First-principles data

Calculations on In3AlSb3As in Pm with MACE-MPA-0 (machine-learned potential) yield a volume of 32.6 Å³ per atom.
Calculations on WMoS2Se2 in P-3m1 (+1% uniaxial strain along [1-100]) with PET-MAD-S 1.6+D3(BJ) (machine-learned potential) yield a volume of 19.4 Å³ per atom.
With PET-OMAD-S (machine-learned potential), we obtain for ordered InP0.5Sb0.5 in P-4m2 (ordered P-4m2 structure with 33% unlike-atom pairs) a volume of 29.7 Å³ per atom.
Calculations on ordered Ga0.25Al0.75P0.5As0.5 in Pm (uniaxially strained by +2.4% along [001]) with PBEsol yield a volume of 21.8 Å³ per atom.
Calculations on In3GaN4 in P3m1 with r2SCAN+rVV10 yield a volume of 14.4 Å³ per atom.
With r2SCAN, we obtain for cubic Na3PSe4 in I-43m a volume of 24.4 Å³ per atom.
With LDA, we obtain for Ca3GeS in Imma a volume of 27.1 Å³ per atom.
With PET-OMat-S+D3(BJ) (machine-learned potential), we obtain for SbI3 in P6_3 (uniaxially strained by -3.6% along [11-20]) a volume of 39.9 Å³ per atom. Measurements on unstrained SbI3 (R-3) find a volume of 42.20 Å³/atom (diffraction).